Computed values

Gd3Si2O8Br (No. 46) by PBE+U -> volume 14.6 Å³/atom
Mg3As2 (Pn-3m) by DFT-LDA -> volume 22.7 Å³/atom; vs experiment: volume 22.70 Å³/atom (diffraction)
CdTiPAs (No. 160), biaxial ε∥ = +1%, (0001) plane by PET-MAD-S 1.6 (machine-learned potential) -> volume 24.8 Å³/atom
ordered Hf0.75Zr0.25O2 (No. 38), uniaxial strain ∥ [100]: -0.8% by PET-OMat-S (machine-learned potential) -> volume 11.3 Å³/atom